Simulation summary

corundum-type Ga₂O₃, +4.5% strain along [1-100], no Poisson relaxation | GFN1-xTB (tight binding) | strain energy: 11.77 meV per atom | applied uniaxial stress (σ > 0 for tension): 6.761 GPa
trigonal SrMgZn₂Ge₂ [P-3m1] | PBEsol+D3 | electronic DOS in a window of about ±0.2 eV centered on the Fermi energy: 0.177 states/eV per atom
InGaTe2S [Cm] | r²SCAN+D3(BJ) | D_calc: 5.428 g/cm^3 | mean nearest-neighbour (NN) spacing: 2.538 angstrom | length of lattice vector a: 21.03 angstrom | unit-cell parameter b: 4.079 angstrom | lattice parameter c: 6.768 angstrom | β angle of the conventional unit cell: 96.11 degrees
rhombohedral ScPO₃ [R3m] | r2SCAN meta-GGA | static dielectric constant ε_0: 8.7
HfAu2 [I4/mmm] | r2SCAN meta-GGA | length of lattice vector a: 3.554 angstrom | lattice parameter c: 8.714 angstrom | D_calc: 17.27 g/cm^3 | mean nearest-neighbour (NN) spacing: 2.897 angstrom [experiment: a = 3.52 Å (MoSi2 type)]
rhombohedral Pb₃Sn₂SeTe₄ [R3m] | PET-OMAD-S (machine-learned potential) | V/N: 31.4 Å³/atom
Sc2Ti4C3 [C2/m] | HSE06 hybrid DFT (remark: without LO-TO splitting) | highest optical phonon frequency at Γ: 641 cm-1
CaPdO3 [C2/m] | r2SCAN meta-GGA | D_calc: 5.118 g/cm^3 | mean nearest-neighbour (NN) spacing: 2.071 angstrom | length of lattice vector a: 9.510 angstrom | unit-cell parameter b: 5.249 angstrom | lattice parameter c: 5.321 angstrom | β angle of the conventional unit cell: 108.1 degrees
rhombohedral NiZnSn₂O₆ [R3] | SevenNet-l3i5 (machine-learned potential) | K_0: 148 GPa
orthorhombic BaPtInSn₂ [Imm2] | r2SCAN meta-GGA | heat of formation: -0.73 eV atom⁻¹
BaCaZnMg [F-43m] | PET-OMat-S (machine-learned potential) (remark: without LO-TO splitting) | highest optical phonon frequency at Γ: 167 cm-1
hexagonal W₃Ta₂C₅ [P-6m2] | vdW-DF2 | V/N: 11.5 Å³/atom
hexagonal PtCo₂Cu₃ [P-6m2] | DFT (PBEsol) | minimum optical phonon frequency ω_min at the Γ point (imaginary modes negative): 46.41 cm-1
monoclinic Ba₂BiSbO₆ | DFT-LDA | V/N: 15.4 Å³/atom [experiment: volume 15.54 Å³/atom (diffraction)]
rhombohedral AcGaF₆ [R-3m], under 8 GPa pressure | r2SCAN meta-GGA (remark: without LO-TO splitting) | highest optical phonon frequency at Γ: 629 cm-1
tetragonal WRu₂Ni [P4/mmm] | AM05 | V/N: 13.0 Å³/atom